Relaxed structures from a DFT study of Au on Hf's site in HfSiO4 (I41/amd)

They can include metastable forms and reference structures, such as a clean host or a free molecule. Learned potentials proposed many of the starting structures, and made any amorphous part.

A periodic cell (AuHf15O64Si16, net moment 1 μB), relaxed in DD-RSH-CAM with forces of up to 0.21 eV/Å left:
96
Lattice="6.5812 -6.5812 5.9708 6.5812 6.5812 5.9708 -6.5812 -6.5812 5.9708" pbc="T T T"
O -1.206 -1.645 2.681
O 1.206 -1.645 2.68
Hf 3.291 1.653 3.735
Si 0 -1.645 3.753
O 3.346 -2.851 4.142
O 3.346 -0.44 4.143
O 0 -2.847 4.827
O 0 -0.443 4.827
Hf 0.002 -4.947 5.228
Si 3.351 -1.646 5.209
O -4.498 -4.937 5.642
O -2.091 -4.927 5.642
O 2.091 -4.927 5.644
O 4.499 -4.937 5.644
O 2.091 1.635 5.644
O 4.499 1.646 5.643
O 2.174 -1.646 6.303
O 4.594 -1.649 6.306
Au 6.58 -1.652 6.352
Si -3.296 -4.93 6.72
Si 3.296 -4.93 6.721
Hf 0.002 -1.645 6.726
Si 3.296 1.638 6.721
Hf 6.58 4.936 6.747
O 0 -6.136 7.141
O 6.582 -3.751 7.067
O 0 -3.724 7.135
O 6.582 0.465 7.068
O 6.582 -6.139 7.153
O 6.582 2.853 7.154
O -3.295 -6.139 7.791
O 3.295 -6.14 7.792
O -3.299 -3.73 7.8
O 3.299 -3.729 7.8
O 3.3 0.437 7.8
O 3.295 2.848 7.791
Hf -3.303 -8.227 8.193
Hf 3.304 -8.227 8.189
Si 0.001 -4.928 8.21
Si 6.581 -4.899 8.206
Si 6.582 1.612 8.206
Hf 3.34 -1.646 8.256
O -1.215 -8.225 8.555
O 1.216 -8.225 8.556
O -1.2 -1.646 8.614
O 1.201 -1.646 8.615
O 5.278 -1.646 8.809
O 7.885 -1.646 8.809
O -1.203 -4.924 9.286
O 1.203 -4.924 9.287
O 5.379 -4.916 9.287
O 7.785 -4.915 9.286
O 5.379 1.628 9.288
O 7.785 1.627 9.287
Si 0 -8.226 9.57
Hf 3.291 -4.928 9.702
Si 0 -1.647 9.691
Si 6.581 -1.645 9.706
Hf 3.291 1.637 9.701
Hf 9.872 1.636 9.706
O 3.237 -9.432 10.113
O 3.236 -7.023 10.114
O 3.222 -2.86 10.144
O 9.941 -2.86 10.143
O 3.222 -0.432 10.143
O 9.941 -0.431 10.143
O 0 -9.471 10.62
O 0 -6.989 10.631
O 6.581 -2.852 10.81
O 0.001 -2.839 10.787
O 0.001 -0.454 10.786
O 6.581 -0.438 10.81
Hf -0.001 -11.577 11.206
Si 3.231 -8.228 11.182
Hf -0.001 -4.879 11.209
Hf 6.583 -4.924 11.199
Si 3.261 -1.645 11.201
Si 9.902 -1.646 11.2
O 2.083 -4.935 11.613
O 4.491 -4.946 11.613
O 1.988 -8.23 12.278
O 4.408 -8.227 12.275
O 2.068 -1.645 12.293
O 4.474 -1.645 12.256
O 8.688 -1.645 12.255
O 11.096 -1.645 12.292
Hf 6.583 -1.645 12.622
Si 3.286 -4.943 12.69
O 6.581 -6.148 13.105
O 6.581 -3.736 13.112
O 3.281 -6.143 13.77
O 3.287 -3.734 13.762
Hf 3.242 -8.227 14.231
Si 6.582 -4.945 14.18
O 5.378 -4.951 15.256
O 7.785 -4.951 15.257

A periodic cell (AuHf15O64Si16, charge -1), relaxed in DD-RSH-CAM with forces of up to 0.20 eV/Å left:
96
Lattice="6.5812 -6.5812 5.9708 6.5812 6.5812 5.9708 -6.5812 -6.5812 5.9708" pbc="T T T"
O -1.212 -1.647 2.675
O 1.212 -1.647 2.675
Si 0 -1.646 3.737
Hf 3.299 1.653 3.733
O 3.366 -2.85 4.165
O 3.366 -0.442 4.165
O 0 -2.852 4.807
O 0 -0.441 4.807
Hf 0.001 -4.951 5.229
Si 3.379 -1.646 5.245
O -4.495 -4.937 5.636
O -2.09 -4.93 5.642
O 2.091 -4.93 5.643
O 4.496 -4.937 5.637
O 2.091 1.637 5.642
O 4.496 1.645 5.637
O 2.157 -1.646 6.297
O 4.567 -1.646 6.402
Au 6.581 -1.645 6.607
Si -3.298 -4.931 6.718
Si 3.299 -4.931 6.719
Hf 0.001 -1.646 6.714
Si 3.299 1.638 6.718
Hf 6.581 4.936 6.726
O 6.582 -3.729 7.028
O 6.582 0.438 7.028
O 0 -6.121 7.144
O 6.582 -6.122 7.15
O 0 -3.717 7.11
O 6.582 2.829 7.149
O -3.296 -6.138 7.795
O 3.296 -6.139 7.795
O -3.302 -3.732 7.798
O 3.303 -3.731 7.798
O 3.303 0.439 7.798
O 3.297 2.846 7.795
Hf -3.277 -8.227 8.206
Hf 3.277 -8.227 8.203
Si 0 -4.908 8.201
Si 6.581 -4.884 8.188
Si 6.582 1.592 8.188
Hf 3.329 -1.646 8.262
O -1.211 -8.228 8.542
O 1.212 -8.228 8.543
O -1.198 -1.647 8.612
O 1.199 -1.647 8.613
O 5.261 -1.646 8.888
O 7.902 -1.646 8.888
O -1.217 -4.863 9.255
O 1.217 -4.862 9.255
O 5.379 -4.89 9.275
O 7.784 -4.89 9.275
O 5.379 1.598 9.276
O 7.785 1.598 9.275
Si 0 -8.228 9.62
Hf 3.283 -4.928 9.702
Si 0 -1.646 9.699
Hf 3.283 1.635 9.702
Hf 9.881 1.636 9.706
Si 6.582 -1.646 9.758
O 3.216 -9.431 10.136
O 3.216 -7.024 10.136
O 3.213 -2.863 10.151
O 9.95 -2.863 10.151
O 3.213 -0.43 10.151
O 9.95 -0.429 10.15
O 0 -9.544 10.511
O 0 -6.911 10.51
O 6.581 -2.856 10.848
O 0 -2.843 10.787
O 0.001 -0.45 10.786
O 6.581 -0.436 10.847
Hf -0.001 -11.505 11.155
Si 3.203 -8.228 11.217
Hf 0 -4.951 11.153
Hf 6.583 -4.922 11.199
Si 3.259 -1.646 11.205
Si 9.904 -1.646 11.204
O 2.086 -4.937 11.607
O 4.491 -4.945 11.612
O 4.424 -8.227 12.269
O 2.072 -1.646 12.299
O 4.473 -1.646 12.258
O 8.689 -1.646 12.256
O 11.092 -1.646 12.298
O 2.016 -8.227 12.374
Si 3.283 -4.943 12.689
Hf 6.583 -1.647 12.677
O 6.581 -6.157 13.081
O 6.581 -3.754 13.115
O 3.279 -6.142 13.77
O 3.285 -3.736 13.766
Hf 3.253 -8.228 14.236
Si 6.582 -4.966 14.172
O 5.365 -5.011 15.226
O 7.798 -5.01 15.227

A periodic cell (AuHf15O64Si16, charge -2, net moment 1 μB), relaxed in DD-RSH-CAM with forces of up to 0.11 eV/Å left:
96
Lattice="6.5812 -6.5812 5.9708 6.5812 6.5812 5.9708 -6.5812 -6.5812 5.9708" pbc="T T T"
O -1.214 -1.647 2.672
O 1.215 -1.647 2.673
Si 0 -1.646 3.731
Hf 3.298 1.651 3.729
O 3.307 -2.85 4.148
O 3.307 -0.443 4.148
O 0 -2.86 4.79
O 0 -0.432 4.791
Hf -0.001 -4.943 5.228
Si 3.287 -1.646 5.236
O -4.49 -4.937 5.634
O -2.085 -4.931 5.647
O 2.086 -4.932 5.646
O 4.49 -4.937 5.633
O 2.087 1.639 5.646
O 4.49 1.644 5.633
O 2.041 -1.646 6.261
O 4.42 -1.646 6.37
Si -3.296 -4.932 6.717
Si 3.296 -4.932 6.716
Hf -0.001 -1.646 6.715
Au 6.582 -1.646 6.713
Si 3.296 1.639 6.716
Hf 6.583 4.935 6.718
O 6.581 -3.81 7.064
O 0.001 -3.727 7.114
O 6.581 0.518 7.064
O 6.581 -6.189 7.173
O 0.001 -6.128 7.15
O 6.581 2.896 7.173
O -3.296 -6.142 7.786
O 3.296 -6.141 7.787
O -3.291 -3.737 7.799
O 3.291 -3.738 7.799
O 3.292 0.446 7.799
O 3.297 2.849 7.786
Hf -3.285 -8.228 8.204
Hf 3.285 -8.227 8.207
Si 0 -4.915 8.21
Si 6.582 -4.942 8.198
Hf 3.33 -1.646 8.224
Si 6.582 1.65 8.198
O -1.213 -8.228 8.556
O 1.214 -8.228 8.556
O -1.204 -1.647 8.623
O 1.204 -1.647 8.622
O 5.256 -1.646 8.89
O 7.908 -1.646 8.891
O -1.221 -4.871 9.256
O 1.222 -4.871 9.255
O 5.377 -4.922 9.285
O 7.785 -4.922 9.286
O 5.377 1.63 9.285
O 7.785 1.63 9.286
Si 0 -8.228 9.645
Hf 3.284 -4.93 9.704
Si 0 -1.646 9.702
Hf 3.284 1.637 9.704
Hf 9.879 1.638 9.7
Si 6.582 -1.646 9.758
O 3.275 -9.432 10.119
O 3.275 -7.023 10.119
O 3.225 -2.869 10.148
O 9.938 -2.868 10.148
O 3.225 -0.424 10.147
O 9.938 -0.425 10.148
O 0 -9.553 10.513
O 0 -6.901 10.512
O 0 -2.85 10.781
O 6.582 -2.859 10.847
O 0 -0.442 10.781
O 6.582 -0.433 10.847
Hf 0.002 -11.479 11.181
Si 3.295 -8.227 11.206
Hf 0.002 -4.976 11.181
Hf 6.58 -4.931 11.198
Si 3.269 -1.646 11.193
Si 9.894 -1.646 11.194
O 2.092 -4.937 11.605
O 4.496 -4.943 11.618
O 4.541 -8.227 12.231
O 2.161 -8.227 12.339
O 2.081 -1.646 12.289
O 4.481 -1.646 12.253
O 8.682 -1.646 12.254
O 11.081 -1.646 12.29
Si 3.286 -4.942 12.688
Hf 6.58 -1.646 12.687
O 6.582 -6.146 13.085
O 6.582 -3.746 13.121
O 3.29 -6.137 13.77
O 3.285 -3.732 13.757
Hf 3.252 -8.227 14.192
Si 6.581 -4.958 14.18
O 5.36 -5.002 15.227
O 7.804 -5.002 15.226

A periodic cell (AuHf15O64Si16, charge -3), relaxed in DD-RSH-CAM with forces of up to 0.14 eV/Å left:
96
Lattice="6.5812 -6.5812 5.9708 6.5812 6.5812 5.9708 -6.5812 -6.5812 5.9708" pbc="T T T"
O -1.221 -1.644 2.682
O 1.221 -1.645 2.683
Si 0 -1.641 3.732
Hf 3.298 1.659 3.73
O 3.278 -2.844 4.131
O 3.272 -0.433 4.128
O 0 -2.861 4.784
O 0 -0.418 4.78
Hf 0 -4.928 5.236
Si 3.216 -1.638 5.214
O -4.485 -4.93 5.63
O 4.486 -4.931 5.629
O 4.485 1.651 5.63
O -2.084 -4.921 5.656
O 2.085 -4.921 5.655
O 2.085 1.644 5.655
O 1.96 -1.641 6.219
O 4.303 -1.63 6.352
Si -3.298 -4.922 6.718
Si 3.298 -4.922 6.717
Hf 0 -1.64 6.728
Au 6.581 -1.646 6.717
Si 3.298 1.645 6.718
Hf 6.582 4.941 6.708
O 6.582 -3.92 7.082
O 0.001 -3.727 7.122
O 6.582 0.634 7.086
O 6.582 -6.264 7.221
O 0.001 -6.124 7.155
O 6.581 2.978 7.212
O -3.3 -6.136 7.779
O 3.3 -6.135 7.78
O -3.291 -3.733 7.804
O 3.292 -3.734 7.804
O 3.289 0.459 7.807
O 3.299 2.859 7.78
Hf -3.291 -8.219 8.201
Hf 3.292 -8.219 8.203
Si 6.582 -5.006 8.222
Si 0 -4.914 8.219
Hf 3.35 -1.638 8.199
Si 6.582 1.725 8.221
O -1.216 -8.219 8.558
O 1.216 -8.219 8.558
O -1.21 -1.639 8.63
O 1.21 -1.639 8.629
O 5.234 -1.639 8.926
O 7.93 -1.639 8.926
O -1.229 -4.866 9.252
O 1.23 -4.866 9.252
O 5.376 -4.944 9.306
O 7.787 -4.944 9.307
O 5.376 1.668 9.306
O 7.787 1.669 9.306
Si 0 -8.22 9.653
Hf 3.284 -4.922 9.704
Si 0 -1.639 9.704
Hf 3.283 1.645 9.705
Hf 9.88 1.646 9.702
Si 6.582 -1.639 9.753
O 3.304 -9.425 10.101
O 3.31 -7.014 10.099
O 3.226 -2.869 10.155
O 9.937 -2.868 10.155
O 3.226 -0.409 10.155
O 9.937 -0.41 10.155
O 0 -9.57 10.478
O 0 -6.874 10.483
O 6.582 -2.854 10.849
O 0 -2.85 10.777
O 0 -0.429 10.778
O 6.582 -0.423 10.848
Hf 0.001 -11.453 11.205
Si 3.366 -8.219 11.185
Hf 0.001 -4.991 11.21
Hf 6.581 -4.931 11.204
Si 3.275 -1.639 11.187
Si 9.888 -1.639 11.188
O 2.097 -4.93 11.602
O 4.498 -4.938 11.627
O 4.622 -8.222 12.189
O 4.486 -1.638 12.25
O 2.277 -8.212 12.322
O 2.089 -1.639 12.286
O 8.677 -1.638 12.251
O 11.074 -1.639 12.287
Si 3.284 -4.936 12.689
Hf 6.581 -1.638 12.69
O 6.582 -6.132 13.09
O 6.582 -3.735 13.126
O 3.292 -6.123 13.778
O 3.283 -3.722 13.75
Hf 3.233 -8.219 14.167
Si 6.582 -4.946 14.188
O 5.353 -4.995 15.222
O 7.811 -4.995 15.222
